First-principles data

When monoclinic Cs6TiVO7 (space group Pc) is calculated with PBE+U, the cell volume per atom is 25.1 Å³/atom.
When rhombohedral PdAu2In3 (space group R3m) (pressure: 2 GPa) is calculated with r2SCAN meta-GGA, the cell volume per atom is 21.7 Å³/atom.
We ran DFT (PBEsol) on monoclinic NiFe (space group C2/m) (+1.5% (001) biaxial strain) and found that its cell volume per atom is 11.0 Å³/atom. As measured, unstrained NiFe (P4/mmm) has a volume of 11.49 Å³/atom (diffraction).
When glaserite-type K3NaCr2O8 (pressure: 3 GPa) is calculated with DFT (PBEsol), the cell volume per atom is 14.4 Å³/atom. In the lab, K3NaCr2O8 (P-3m1) at ambient pressure shows a volume of 15.97 Å³/atom (diffraction).